Simulation summary

Task: estimate the hybrid DFT (HSE06) result for RbNbP2O8 [C2/m].
Answer: volume 16 Å³/atom

Task: estimate the DFT (r2SCAN) result for triclinic CaGe$_{2}$O$_{5}$ [P$\bar{1}$, triclinic] ((010) biaxial strain, ε = +2%).
Answer: volume 12 Å³/atom
In the lab, unstrained CaGe2O5 (P-1) shows a volume of 11.35 Å³/atom (diffraction).